{"formula": "InGaAl2N4", "sg": "P-4m2", "xc": "LDA", "E_form [eV atom⁻¹]": -1.1}
{"formula": "In2B5P2Sb5", "sg": "Cm", "xc": "PBE+D4", "average DOS within approximately ±0.4 eV of the Fermi level [states/eV per atom]": 0.230}
{"formula": "hexagonal Ga4N3P", "sg": "P-6m2, No. 187", "xc": "PET-MAD-S 1.6 (machine-learned potential)", "remark": "doubtful: it includes the strain energy of another functional's geometry", "E_form [eV atom⁻¹]": 0.2}
{"formula": "CoPt2NiSi2", "sg": "R3m", "xc": "r2SCAN", "computed bandgap energy [eV]": 0.0}
{"formula": "In2Ga2P3Sb", "sg": "Amm2", "case": "+3% shear strain between [001] and [010]", "xc": "PBEsol", "computed bandgap energy [eV]": 0.0}
{"formula": "monoclinic Ga4Te2SeS", "sg": "Pm, No. 6", "xc": "LDA", "remark": "doubtful: it includes the strain energy of another functional's geometry", "E_form [eV atom⁻¹]": -0.4}
{"formula": "HfSSe", "case": "2D form", "xc": "PBE", "electron affinity [eV]": 4.9}
{"formula": "2H-ZnS", "xc": "Stillinger-Weber (force field)", "C44 [GPa]": 20.40, "observed": "C44 = 28.6 GPa"}
{"formula": "rhombohedral RuCoSi2Sb2", "sg": "R3m, No. 160", "case": "under biaxial strain of +1% in the (0001) plane", "xc": "PBEsol", "volume [Å³/atom]": 17}
{"formula": "Ag3Cu3Sn2", "sg": "Pmm2", "case": "+1.5% shear strain between [010] and [001]", "xc": "SevenNet-l3i5 (machine-learned potential)", "strain-induced change in total energy [meV/atom]": 0.160, "shearing stress [GPa]": 0.200}
{"formula": "Bi2S3", "case": "sheet, +3.6% biaxial strain in its plane", "xc": "SevenNet-0 (machine-learned potential)", "remark": "without LO-TO splitting", "maximum zone-center phonon frequency (no LO-TO splitting) [1/cm]": 229}
{"formula": "Hg3S2Se", "sg": "P3m1", "xc": "Stillinger-Weber (force field)", "remark": "without LO-TO splitting", "maximum zone-center phonon frequency (no LO-TO splitting) [1/cm]": 343}
{"formula": "GeSb2Se4", "case": "2D form", "xc": "PBE", "remark": "doubtful", "vacuum work function [eV]": 5.6}
{"formula": "WGe2", "sg": "P6222", "xc": "r2SCAN", "computed bandgap energy [eV]": 0.0}
{"formula": "cubic MgZnAl4O8", "sg": "F-43m, No. 216", "case": "under biaxial strain of +1.5% in the (111) plane", "xc": "PBEsol", "hole effective mass (harmonic mean over directions) [m₀]": 1.024, "strain-induced change in total energy [meV/atom]": 5.263, "direction-averaged in-plane stress σ_ip (positive for tension) [GPa]": 6.141}
{"formula": "hexagonal BiTaP2Cl2", "sg": "P-6m2, No. 187", "xc": "LDA", "volume [Å³/atom]": 20}
{"formula": "HfZrS4", "sg": "P2/m", "case": "+1% biaxial strain in the (100) plane", "xc": "PBE+D3(BJ)", "lowest optical phonon frequency at Γ (imaginary shown as negative) [1/cm]": 61.68}
{"formula": "NbCrN", "sg": "P4/nmm", "case": "+1.2% biaxial strain in the (001) plane", "xc": "PBE", "average DOS within approximately ±0.2 eV of the Fermi level [states/eV per atom]": 0.420, "strain-induced change in total energy [meV/atom]": 6.570, "direction-averaged in-plane stress σ_ip (positive for tension) [GPa]": 7.782}
{"formula": "orthorhombic CoNiGeSi", "sg": "Pmc2_1, No. 26", "case": "-1.5% [010] uniaxial strain", "xc": "PBEsol", "cell parameter a [Å]": 3.271, "lattice constant b [Å]": 5.734, "cell parameter along the c axis [Å]": 5.208, "density [g cm⁻³]": 7.423, "mean nearest-neighbor separation [Å]": 2.280, "minimum first-shell coordination distance d_min of Ni [Å]": 2.266}
{"formula": "monoclinic In4PAs3", "sg": "Pc, No. 7", "xc": "MACE-MPA-0 (machine-learned potential)", "lowest optical phonon frequency at Γ (imaginary shown as negative) [1/cm]": 47.48}
{"formula": "orthorhombic Na4PdCrO5", "sg": "Cmcm, No. 63", "xc": "r2SCAN", "net spin moment [μ_B/atom]": 0.2}
{"formula": "YInO3", "sg": "R3c", "xc": "PBEsol", "E_form [eV atom⁻¹]": -2.6}
{"formula": "rhombohedral KLiBi2O6", "sg": "R32, No. 155", "case": "P = 12 GPa", "xc": "PBEsol", "computed E_g^dir [eV]": 0.533}
{"formula": "trigonal Ti3Mo3Al2C4", "sg": "P3m1, No. 156", "case": "under biaxial strain of +1% in the (10-10) plane", "xc": "PBE", "computed bandgap energy [eV]": 0.0}